Computed values

La2InGa3Al4 (No. 38) by r2SCAN => length of lattice vector a 6.189 Å, length of lattice vector b 6.160 Å, lattice constant c 11.18 Å, density 5.532 g/cm3, average nearest-neighbour interatomic distance 2.740 Å, min. In–1NN distance 2.678 Å
KTlCu2Cl4 (No. 23) by r2SCAN => length of lattice vector a 7.461 Å, length of lattice vector b 7.463 Å, lattice constant c 7.665 Å, density 3.987 g/cm3, average nearest-neighbour interatomic distance 2.385 Å, average Cl nearest-neighbor distance 2.123 Å
Y2CoPtB (No. 123) by r2SCAN => length of lattice vector a 5.019 Å, lattice constant c 3.654 Å, density 7.984 g/cm3, average nearest-neighbour interatomic distance 2.356 Å, average distance from B to its 2 nearest neighbors 1.827 Å
Ti2PtNiGe2 (R3m) by r2SCAN => length of lattice vector a 4.092 Å, lattice constant c 20.11 Å, density 8.451 g/cm3, average nearest-neighbour interatomic distance 2.457 Å, min. Ni–1NN distance 2.412 Å, d_max from Ni to its first coordination shell 2.488 Å
SrPt2Zn3 (No. 191) by PBEsol => length of lattice vector a 5.514 Å, lattice constant c 4.088 Å, density 10.40 g/cm3, average nearest-neighbour interatomic distance 2.689 Å
VTa4NbC6 (P-3m1) by r2SCAN => length of lattice vector a 3.133 Å, lattice constant c 15.24 Å, density 12.04 g/cm3, average nearest-neighbour interatomic distance 2.198 Å
Ga5P4Sb (No. 160), at p = 4.5 GPa by r2SCAN => length of lattice vector a 3.880 Å, lattice constant c 47.71 Å, density 4.759 g/cm3, average nearest-neighbour interatomic distance 2.343 Å, min. P–1NN distance 2.303 Å, d_max from P to its first coordination shell 2.358 Å
Sn4PbGeSi2 (No. 8), (001) in-plane biaxial strain of -1.5% by r2SCAN => length of lattice vector a 14.34 Å, length of lattice vector b 4.292 Å, lattice constant c 7.749 Å, density 5.724 g/cm3, average nearest-neighbour interatomic distance 2.583 Å, min. Si–1NN distance 2.399 Å
La2AgIn3 (No. 8) by r2SCAN => length of lattice vector a 11.44 Å, length of lattice vector b 4.974 Å, lattice constant c 7.913 Å, density 7.370 g/cm3, average nearest-neighbour interatomic distance 3.014 Å, angle β between the conventional lattice vectors a and c 133.1 degrees
Sn3Ge5 (No. 25) by r2SCAN => length of lattice vector a 4.237 Å, length of lattice vector b 8.515 Å, lattice constant c 6.047 Å, density 5.474 g/cm3, average nearest-neighbour interatomic distance 2.553 Å
FeGa2Te4 (P-42m), -3.6% uniaxial strain along [001] by r2SCAN (remark: not the ground state) => length of lattice vector a 5.982 Å, lattice constant c 5.927 Å, density 5.524 g/cm3, average nearest-neighbour interatomic distance 2.624 Å, min. Ga–1NN distance 2.647 Å, d_max from Ga to its first coordination shell 2.647 Å
La2Se3 (lanthanum(III) selenide) (No. 70) by HSE06 => length of lattice vector a 8.842 Å, length of lattice vector b 12.23 Å, lattice constant c 26.01 Å, density 4.863 g/cm3, average nearest-neighbour interatomic distance 2.989 Å, average distance from La to its 6 nearest neighbors 3.020 Å; vs experiment: La2Se3 (I-43d): density = 6.32 g/cm³
ZnCdO2 (No. 123), uniaxial [001] strain of +3.6% by r2SCAN => length of lattice vector a 3.165 Å, lattice constant c 4.677 Å, density 7.434 g/cm3, average nearest-neighbour interatomic distance 2.238 Å, min. Zn–1NN distance 2.238 Å, d_max from Zn to its first coordination shell 2.339 Å
Ru2PtNi (No. 47) by PBEsol => length of lattice vector a 2.652 Å, length of lattice vector b 3.765 Å, lattice constant c 5.246 Å, density 14.45 g/cm3, average nearest-neighbour interatomic distance 2.525 Å
skippenite (Bi2Se2Te) (No. 166) by r²SCAN+D3(BJ) => length of lattice vector a 4.233 Å, lattice constant c 29.81 Å, density 7.577 g/cm3, average nearest-neighbour interatomic distance 2.941 Å, min. Bi–1NN distance 2.868 Å, d_max from Bi to its first coordination shell 3.233 Å; vs experiment: a = 4.218, c = 29.24 Å (tetradymite type), density = 7.94 g/cm³ (skippenite, calculated from X-ray cell)
B3N2P (No. 21), at p = 3 GPa by r2SCAN => length of lattice vector a 3.949 Å, length of lattice vector b 11.80 Å, lattice constant c 3.948 Å, density 3.301 g/cm3, average nearest-neighbour interatomic distance 1.671 Å, min. B–1NN distance 1.625 Å
Sc3TaN4 (No. 65) by PBEsol => length of lattice vector a 6.280 Å, length of lattice vector b 8.829 Å, lattice constant c 3.117 Å, density 7.144 g/cm3, average nearest-neighbour interatomic distance 2.186 Å
fergusonite lanthanum niobate, (001) in-plane biaxial strain of -2.4% by r2SCAN => length of lattice vector a 7.236 Å, length of lattice vector b 11.29 Å, lattice constant c 5.186 Å, density 6.001 g/cm3, average nearest-neighbour interatomic distance 1.975 Å, min. Nb–1NN distance 1.851 Å; vs experiment: LaNbO4 (monoclinic fergusonite, C2/c): a = 5.558, b = 11.529, c = 5.201 Å (300 K, I2/a setting, powder XRD, on the paper's own axes); unstrained LaNbO4 (monoclinic, C2/c): density = 5.906 g/cm³ (powder, X-ray density, XRD unit cell)
In3Al3Sb2As4 (No. 156), (11-20) in-plane biaxial strain of -1% by HSE06 => length of lattice vector a 4.259 Å, lattice constant c 20.76 Å, density 4.892 g/cm3, average nearest-neighbour interatomic distance 2.554 Å, min. Al–1NN distance 2.439 Å, d_max from Al to its first coordination shell 2.648 Å
LiMn3S4F2 (P-3m1), -2% uniaxial strain along [11-20] by r²SCAN+rVV10 => length of lattice vector a 3.402 Å, lattice constant c 15.92 Å, density 3.571 g/cm3, average nearest-neighbour interatomic distance 2.299 Å, min. S–1NN distance 2.336 Å, d_max from S to its first coordination shell 2.574 Å
cotunnite-type CaH2 (Pnma) by r2SCAN => length of lattice vector a 5.895 Å, length of lattice vector b 3.558 Å, lattice constant c 6.772 Å, density 1.968 g/cm3, average nearest-neighbour interatomic distance 2.290 Å; vs experiment: a = 5.925, b = 3.581, c = 6.776 Å (diffraction, on the paper's own axes), density = 1.9 g/cm³ (orthorhombic, calculated from unit cell)
CsCuS (No. 63), uniaxial [010] strain of -1.2% by r2SCAN => length of lattice vector a 5.378 Å, length of lattice vector b 14.74 Å, lattice constant c 5.096 Å, density 3.756 g/cm3, average nearest-neighbour interatomic distance 2.593 Å, min. S–1NN distance 2.143 Å
NaIn2I3 (No. 71) by r2SCAN => length of lattice vector a 4.722 Å, length of lattice vector b 6.851 Å, lattice constant c 14.76 Å, density 4.406 g/cm3, average nearest-neighbour interatomic distance 3.328 Å
YHfSb (I4/mmm) by r2SCAN => length of lattice vector a 4.260 Å, lattice constant c 16.53 Å, density 8.617 g/cm3, average nearest-neighbour interatomic distance 3.051 Å, average distance from Hf to its 8 nearest neighbors 3.025 Å
NbVSi (No. 129) by r2SCAN => length of lattice vector a 3.542 Å, lattice constant c 7.018 Å, density 6.486 g/cm3, average nearest-neighbour interatomic distance 2.547 Å
Na2SnBr4 (No. 65) by r2SCAN => length of lattice vector a 8.415 Å, length of lattice vector b 12.10 Å, lattice constant c 4.275 Å, density 3.696 g/cm3, average nearest-neighbour interatomic distance 2.990 Å
In7N3Sb4 (No. 146), at p = 2 GPa by r2SCAN => length of lattice vector a 10.76 Å, lattice constant c 10.04 Å, density 6.590 g/cm3, average nearest-neighbour interatomic distance 2.396 Å, min. Sb–1NN distance 2.751 Å, d_max from Sb to its first coordination shell 2.842 Å
Cu2HgSiSeS2Te (No. 8), uniaxial [100] strain of -1.5% by HSE06 => length of lattice vector a 8.053 Å, length of lattice vector b 8.059 Å, lattice constant c 6.762 Å, density 5.824 g/cm3, average nearest-neighbour interatomic distance 2.312 Å, min. Se–1NN distance 2.291 Å
Hf2SnPtS8 (No. 12) by HSE06 => length of lattice vector a 12.25 Å, length of lattice vector b 7.299 Å, lattice constant c 7.247 Å, density 5.686 g/cm3, average nearest-neighbour interatomic distance 2.458 Å, angle β between the conventional lattice vectors a and c 123.3 degrees
Pb4SnS4Se (R-3m), +2% biaxial strain in the (0001) plane by r2SCAN => length of lattice vector a 4.315 Å, lattice constant c 50.74 Å, density 7.030 g/cm3, average nearest-neighbour interatomic distance 2.998 Å, min. Se–1NN distance 3.081 Å, d_max from Se to its first coordination shell 3.081 Å
ZrTe2 (R-3m), +1% biaxial strain in the (0001) plane by r²SCAN+D3(BJ) => length of lattice vector a 4.025 Å, lattice constant c 20.81 Å, density 5.911 g/cm3, average nearest-neighbour interatomic distance 2.911 Å, min. Zr–1NN distance 2.911 Å, d_max from Zr to its first coordination shell 2.911 Å; vs experiment: unstrained ZrTe2 (P-3m1): density = 6.38 g/cm³
hexagonal magnesium boron nitride, at p = 12 GPa by HSE06 => length of lattice vector a 3.417 Å, lattice constant c 15.62 Å, density 2.644 g/cm3, average nearest-neighbour interatomic distance 1.698 Å, min. Mg–1NN distance 1.973 Å, d_max from Mg to its first coordination shell 2.061 Å; vs experiment: Mg3BN3 (P63/mmc) at ambient pressure: a = 3.545, c = 16.035 Å (diffraction); Mg3BN3 (hexagonal, Mg3BN3(I), low-pressure phase, P63/mmc): density = 2.39 g/cm³